Computed values

Calculations on Al₂GaLi₃O₆ (C2/m) with PBE0@PBE yield a calculated direct band gap of 7.949 eV.
Calculations on the (100) surface plane of Ni₂CoSi₆ (Immm) (thickness t = 3.8 Å) with r2SCAN (remark: doubtful) yield an electronic DOS in a window of about ±0.2 eV centered on the Fermi energy of 0.280 states/eV per atom.
Calculations on a neutral B interstitial in TaN (P-6m2) (under -2.4% of biaxial strain in the (0001) plane, 36-atom cell, N-rich) with PBEsol yield a defect formation enthalpy ΔHf of 6.1 eV.
With PBE+D3(BJ), we obtain for clinopyroxene MgGeO₃ (remark: doubtful: it includes the strain energy of another functional's geometry) a formation enthalpy of -2.1 eV atom⁻¹. Experiment gives MgGeO3 (phase not stated) a formation enthalpy of -1208.3 kJ/mol (298 K).
Calculations on RuTaO₄ (Pmmm) with SevenNet-0 (machine-learned potential) yield a Hill shear modulus of 62.80 GPa, an aggregate Young's modulus Y (VRH) of 172.8 GPa, a highest Gamma-point phonon wavenumber of the calculated cell of 689.0 1/cm, a VRH Poisson's ratio of 0.376, a vL (polycrystal) of 6.161 km/s and a shear sound speed (polycrystalline) of 2.745 km/s.
With PBEsol, we obtain for Sn₂HgCdPbS₅ (I4mm) an atomic volume of 24 Å3/atom.
With PBEsol, we obtain for ordered Al₀.₅Ga₀.₅Sb (P-4m2) a Hill shear modulus of 30.25 GPa, an aggregate Young's modulus Y (VRH) of 76.45 GPa, a VRH Poisson's ratio of 0.264, a vL (polycrystal) of 4.386 km/s, a shear sound speed (polycrystalline) of 2.485 km/s and an elastic-constant Debye temperature TD of 268.3 K.
With PBEsol, we obtain for Ni₂FeO₄ (Fd-3m) (remark: doubtful) a formation enthalpy of -0.9 eV atom⁻¹.
With PBEsol, we obtain for orthorhombic GeS (Pnma) a calculated direct band gap of 1.113 eV. Experiment gives it a smallest direct gap of 1.59 eV (single crystal, 295 K, photoreflectance).
Calculations on a v_Mo× center (site 2 of 2) in MoAs (P6₃/mmc) (32-site supercell, μ_Mo at the Mo-rich limit) with r2SCAN yield a defect formation enthalpy ΔHf of 0.1 eV.
Calculations on the (001) surface plane of rocksalt MgSe (Fm-3m) (thickness t = 8.2 Å) with HSE06@PBE yield an EA of 3.2 eV.
Calculations on the (11-20) surface plane of BeSiP₂ (R3m) (thickness t = 5.4 Å) with PBEsol yield a calculated Eg of 0.0 eV.
Calculations on ordered NbW₀.₅Mo₀.₅ (Pmm2) with PBE yield a unit-cell edge length a of 3.228 Å, a lattice constant b of 4.566 Å and a c lattice constant of 9.168 Å.
Calculations on an In_Ga× center in ordered In₀.₅Ga₀.₅AlO₃ (R3) (40-atom supercell) with HSE06@PBE yield a calculated largest energy gap near the Fermi level of 4.675 eV and a calculated HOMO-LUMO gap of 4.675 eV.
Calculations on Co2NiSi6 (I4/mmm) with PBEsol yield a formation enthalpy of -0.6 eV atom⁻¹.
Calculations on Nb2VC3 (Immm) with PBEsol yield an electronic DOS in a window of about ±0.4 eV centered on the Fermi energy of 0.464 states/eV per atom, a free-carrier plasma energy averaged over all directions of 6.264 eV, a direction-averaged ρλ of 7.608 10⁻¹⁶ Ω m² and an alloy formation enthalpy from the Fm-3m parent compounds NbC and VC of 54.65 meV atom⁻¹.